First-principles data

Au3In3N2Sb2 in P4mm / RPBE / volume 22.4 Å³ per atom
CoTiSn in P63/mmc, +0.5% biaxial strain in the (10-10) plane / PBE / volume 15.8 Å³ per atom; vs measured: unstrained CoTiSn (F-43m): volume 18.08 Å³/atom (diffraction)
AgInTe2 in R-3m / r²SCAN / volume 27.2 Å³ per atom; vs measured: AgInTe2 (I-42d): volume 33.02 Å³/atom (diffraction)
CdCl2-type NiCl2 in R-3m, at 3 GPa / LDA / volume 16.8 Å³ per atom; vs measured: NiCl2 (R-3m) at ambient pressure: volume 20.31 Å³/atom (diffraction)
LiNbNCl in P-6m2, at 9 GPa / PBEsol / volume 11.8 Å³ per atom
PbSnO2 in P4/nmm / r²SCAN+rVV10 / volume 18.6 Å³ per atom
PdTe2 in Pa-3 / PBE / volume 24.9 Å³ per atom; vs measured: PdTe2 (P-3m1): volume 23.90 Å³/atom (113 K, diffraction)
SbB5P6 in Amm2 / PBE+D3(BJ) / volume 16.2 Å³ per atom
CdZn3Se2Te2 in Pm, at 1 GPa / Stillinger-Weber (force field) / volume 26.3 Å³ per atom
AgAl in P213 / EAM (force field) / volume 17.5 Å³ per atom; vs measured: AgAl (R-3m): volume 17.18 Å³/atom (diffraction)
IrSi in Pm-3m / PBEsol / volume 13.2 Å³ per atom; vs measured: IrSi (Pnma): volume 13.99 Å³/atom (diffraction)
MnFeCo2 in Imm2 / MEAM (force field) / volume 11.5 Å³ per atom
GeSb2Se4 in I-4m2 / rev-vdW-DF2 / volume 26.2 Å³ per atom
CaCuP in P63/mmc, uniaxially strained by +3% along [0001] / PET-OMAD-S (machine-learned potential) / volume 18.2 Å³ per atom
RuIrSi4 in P4/mmm, (110) biaxial strain, ε = +1% / PBE / volume 15.5 Å³ per atom
Mo2S3Te in Imm2, at 4 GPa / PBE+D3(BJ) / volume 17.9 Å³ per atom
Ge2ZrNbO6 in Pmm2 / r²SCAN / volume 13.7 Å³ per atom
Cd3SeTe2 in Imm2, at 2 GPa / Stillinger-Weber (force field) / volume 30.5 Å³ per atom
TiAl3O6 in R3 / PBEsol / volume 9.1 Å³ per atom
Co in Fm-3m / LDA / volume 10.1 Å³ per atom; vs measured: volume 11.13 Å³/atom (diffraction)
Na4AuBiS4 in C2/m, uniaxially strained by -3.6% along [010] / PET-MAD-S 1.6 (machine-learned potential) / volume 24.0 Å³ per atom
BaZrFe4P4 in C2/m, -0.8% biaxial strain in the (100) plane / PET-OMat-S (machine-learned potential) / volume 15.2 Å³ per atom
Mg8S7Se in P3m1 / PBEsol / volume 23.0 Å³ per atom
WAs2 in C2/m, uniaxially strained by +1.5% along [100] / PET-OMat-S (machine-learned potential) / volume 17.5 Å³ per atom